First-principles data

At the AM05 level, TaNb5N6 in P-62m shows a D(E) averaged from about 0.4 eV below to about 0.4 eV above EF of 0.202 states/eV per atom.
According to GGA-PBEsol, ZrTi5N6 in C2/m has a D(E) averaged from about 0.4 eV below to about 0.4 eV above EF of 0.426 states/eV per atom.
At the GGA-PBE level, YVAl6 in Cmmm (Amm2 order with 80% unlike pairs) shows a D(E) averaged from about 0.4 eV below to about 0.4 eV above EF of 0.394 states/eV per atom.
At the GGA-PBEsol level, Zn4SO7 in F-43m shows a D(E) averaged from about 0.4 eV below to about 0.4 eV above EF of 0.141 states/eV per atom.
At the GGA-PBEsol level, GeMoO5 in Pmn2_1 (-1.5% uniaxial strain along [010]) shows a D(E) averaged from about 0.4 eV below to about 0.4 eV above EF of 0.132 states/eV per atom, an energy difference ΔE with respect to the unstrained lattice of 5.717 meV atom⁻¹ and a uniaxial stress (tension positive) of -9.750 GPa.
According to r²SCAN, V2CN in P-3m1 (no spin) has a D(E) averaged from about 0.4 eV below to about 0.4 eV above EF of 0.673 states/eV per atom.
At the GGA-PBEsol level, MnFeIn4O8 in F-43m (+2% biaxial strain in the (001) plane, other dimensions held) (remark: not the ground state; doubtful) shows a D(E) averaged from about 0.4 eV below to about 0.4 eV above EF of 0.235 states/eV per atom and a spin polarization near the Fermi level of -90.09 %.
According to TPSS, Th2ZnN3 in Immm has a D(E) averaged from about 0.4 eV below to about 0.4 eV above EF of 0.221 states/eV per atom.
According to optB86b-vdW, TaW2MoS8 in Pmm2 (+2.4% uniaxial strain along [100]) has a D(E) averaged from about 0.4 eV below to about 0.4 eV above EF of 0.220 states/eV per atom, an energy difference ΔE with respect to the unstrained lattice of 6.475 meV atom⁻¹ and a uniaxial stress (tension positive) of 4.679 GPa.
According to PBE+rVV10L, Zr4Co7Ge6 in Im-3m has a D(E) averaged from about 0.4 eV below to about 0.4 eV above EF of 0.545 states/eV per atom.
According to GGA-PBE, Pd2TeSeS2 in P2_1 (at 8 GPa) has a D(E) averaged from about 0.4 eV below to about 0.4 eV above EF of 0.542 states/eV per atom.
According to r²SCAN, LiCuMn4S8 in F-43m (on the lattice of LiCuTi4S8) (remark: doubtful) has a D(E) averaged from about 0.4 eV below to about 0.4 eV above EF of 0.373 states/eV per atom and a spin polarization near the Fermi level of 96.85 %.
According to MS2, alpha-pentatantalum trisilicide (+1% biaxial strain in the (110) plane) has a D(E) averaged from about 0.4 eV below to about 0.4 eV above EF of 0.367 states/eV per atom.
According to GFN1-xTB (tight binding), TaMo3S8 in P-6m2 (+3% biaxial strain in the (0001) plane) (remark: doubtful: it relaxed to a cell whose proportions differ from the given one's by over 8%) has a D(E) averaged from about 0.4 eV below to about 0.4 eV above EF of 0.236 states/eV per atom, an energy difference ΔE with respect to the unstrained lattice of 18.35 meV atom⁻¹ and an avg. in-plane stress (+ = tension) of 5.191 GPa.
At the DFT-LDA level, ZrNi4As2 in P4_2/mnm (+2% biaxial strain in the (001) plane) shows a D(E) averaged from about 0.4 eV below to about 0.4 eV above EF of 0.752 states/eV per atom.
According to rev-vdW-DF2, VMoO5 in P4/n (+2.4% biaxial strain in the (001) plane) has a D(E) averaged from about 0.4 eV below to about 0.4 eV above EF of 0.256 states/eV per atom, a spin polarization near the Fermi level of 25.86 %, a maximum local spin moment of 0.597 μB, an energy difference ΔE with respect to the unstrained lattice of 3.688 meV atom⁻¹ and an avg. in-plane stress (+ = tension) of 2.172 GPa. In the lab, unstrained VMoO5 (P4/n) shows an ordered moment of 0.41 μB (for V, 2 K, neutron powder diffraction).
At the r²SCAN level, PdS2 (palladium disulfide) in Pa-3 (on the lattice of PdSe2) shows a D(E) averaged from about 0.4 eV below to about 0.4 eV above EF of 0.608 states/eV per atom, an elastic stiffness coefficient c11 of -14.43 GPa, an elastic stiffness coefficient c12 of 64.99 GPa and an elastic stiffness coefficient c44 of 28.51 GPa.
According to TPSS, Al4Zr2C5 in R-3m has a D(E) averaged from about 0.4 eV below to about 0.4 eV above EF of 0.171 states/eV per atom.
At the r²SCAN level, HfTi3Si8 in Amm2 (+6.75% shear strain between [100] and [010]) shows a D(E) averaged from about 0.4 eV below to about 0.4 eV above EF of 0.266 states/eV per atom, an energy difference ΔE with respect to the unstrained lattice of 29.11 meV atom⁻¹ and a shear stress σs of 9.315 GPa.
According to GGA-PBE, Co4NiSi10 in R-3m has a D(E) averaged from about 0.4 eV below to about 0.4 eV above EF of 0.292 states/eV per atom.
At the DFT-LDA level, Ag5InAsO6 in P312 shows a D(E) averaged from about 0.4 eV below to about 0.4 eV above EF of 0.136 states/eV per atom.
According to GGA-PBEsol, MgMnCo2Ag2 in P2_1/m has a D(E) averaged from about 0.4 eV below to about 0.4 eV above EF of 0.950 states/eV per atom, a spin polarization near the Fermi level of -17.80 % and a maximum local spin moment of 2.705 μB.
At the r²SCAN level, Pt7PdGeSi7 in Pm shows a D(E) averaged from about 0.4 eV below to about 0.4 eV above EF of 0.256 states/eV per atom.
At the GGA-PBEsol level, normal spinel nickel aluminate (+0.75% uniaxial strain along [110]) (remark: doubtful) shows a D(E) averaged from about 0.4 eV below to about 0.4 eV above EF of 0.414 states/eV per atom and a spin polarization near the Fermi level of -99.87 %.